magnesium zinc nitride (Mg$_2$ZnN$_2$) (C2/c) was studied in HSE06, where its calculated direct gap E$_g$^dir equals 2.15 eV.

Within PBE, cubic spinel Zn2GeO4 (Fd-3m) is found to have a volume per atom of 11 A^3/atom. Experiment gives Zn2GeO4 (R-3) a volume of 13.41 Å³/atom (diffraction).

cesium palladium phosphide (Cs$_7$PdP) (Cmcm) was studied in r²SCAN, where its enthalpy of formation equals -0.1 eV/atom.

Within r²SCAN, Mo$_2$FeB$_2$ (molybdenum iron boride) (P4/mbm) is found to have a volume per atom of 11 A^3/atom. In experiments on it, the volume is 10.60 Å³/atom (diffraction).

potassium cadmium phosphide (KCdP) (P6$_3$/mmc) (element: K) was studied in PBEsol, harmonic, where its lowest zone-centre optic phonon wavenumber calculated with PBEsol (negative when imaginary) equals 47 1/cm, its highest Γ-point phonon frequency without LO-TO splitting (PBEsol) equals 279 1/cm, its lowest phonon frequency at cell-doubling q-points (PBEsol, negative if imaginary) equals 31 1/cm, its PBEsol minimum phonon frequency ω$_{min}$ (negative if imaginary, otherwise set to 0) equals 0 1/cm, its highest phonon frequency calculated with PBEsol equals 330 1/cm and its PBEsol mean phonon frequency ⟨ω⟩ equals 141 1/cm.

Within r²SCAN, scandium platinum beryllium silicide (Sc$_3$Pt$_3$BeSi$_2$) (P-62m) is found to have a volume per atom of 16 A^3/atom.

Within r2SCAN+rVV10, OsSBr$_9$ (R3) is found to have an enthalpy of formation of -0.1 eV/atom.

EuHfO2(PO4) (Fmm2) was studied in r²SCAN, where its enthalpy of formation equals -3.1 eV/atom.

Within HSE06, SrMnO$_3$ (strontium manganite) (Pm-3m) is found to have a calculated energy gap of 1.9 eV. When SrMnO3 (4H hexagonal perovskite, P63/mmc) is measured, the band gap is 2.5 eV (film, UV-Vis transmission).

Within r²SCAN, lithium beryllium boride (LiBeB) (P2$_1$/m) is found to have a net spin moment of 0.0 Bohr magnetons per atom.

Within r2SCAN+U, cesium vanadium fluoride (CsVF$_4$) (P4/mmm) is found to have a volume per atom of 17 A^3/atom.

Within HSE06, Cd$_3$SbTeSe$_3$I (P6$_3$mc) is found to have a calculated energy gap of 2.6 eV.

the Ba-Zn compound Ba$_2$Zn$_3$ (Fdd2) was studied in r²SCAN, where its calculated energy gap equals 0.0 eV.

Within r²SCAN, cesium sodium sulfide (CsNaS) (P4/nmm) is found to have an enthalpy of formation of -1.3 eV/atom.

TaSiAs (P4/nmm) was studied in PBE, where its shear modulus equals 103 GPa and its Young's modulus E equals 255 GPa.

Within r2SCAN+rVV10, nickel manganese iodide (NiMnI$_2$) (P-4m2) is found to have a maximum atomic magnetic moment μ$_{max}$ of 4.07 Bohr magnetons, a magnetization of 0.00 T and a ferromagnetic stabilization energy relative to the lowest competing magnetic order of -20 meV per magnetic atom.